TiCu in R-3m, #166 was studied in r2SCAN (remark: doubtful: it includes the strain energy of another functional's geometry), where its formation energy equals 0.16 eV per atom. In experiments on TiCu (P4/nmm), the formation enthalpy is -22.25 kJ/mol, or -0.1153 eV/atom (calorimetry).
Within PET-OMAD-S (machine-learned potential), HfSi2N4 in P2_1/m, #11 is found to have a formation energy of -1.28 eV per atom.
MoReS4 in R3m was studied in PBE+D3(BJ), where its formation energy equals -0.68 eV per atom.
Within r2SCAN, Ta3NbC2 in P2_1/m, #11 is found to have a formation energy of -0.70 eV per atom.
Within r2SCAN, Ta2Se5 in Cmmm, #65 is found to have a formation energy of -0.48 eV per atom.
Cs2CaZnBr6 in Fm-3m was studied in PBE+D3(BJ) (remark: doubtful: it includes the strain energy of another functional's geometry), where its formation energy equals -1.82 eV per atom.
Mn3Co3GaGe in P4mm, #99 was studied in PBE (remark: doubtful: it includes the strain energy of another functional's geometry), where its formation energy equals -0.04 eV per atom.
TiBiRu2O6 in R3 was studied in vdW-DF-cx (remark: doubtful: it includes the strain energy of another functional's geometry), where its formation energy equals -1.53 eV per atom.